DFT results

formula & space group & theory & average volume per atom [A^3/atom] & experimental value \\
\hline
Al16MgSr7Si16O64 & P1 & r2SCAN & 13.5 & - \\
HgLa2O2S2 & C2/m & r2SCAN & 23.5 & - \\
BaSiO3 & P-1 & r2SCAN & 16.2 & - \\
Zr2AsTe2 & R-3m & r²SCAN+D4 & 26.5 & - \\
Hf2Y2N3 & R-3m & r²SCAN+rVV10 & 14.8 & - \\
Bi2ZnCa & I4/mmm & r2SCAN & 27.8 & - \\
SnAg2K2Se4 & P2/c & r²SCAN+rVV10 & 27.5 & volume 27.74 Å³/atom (diffraction) \\
AgRe8Ce8Ca7H48 & F-43m & r2SCAN & 10.9 & - \\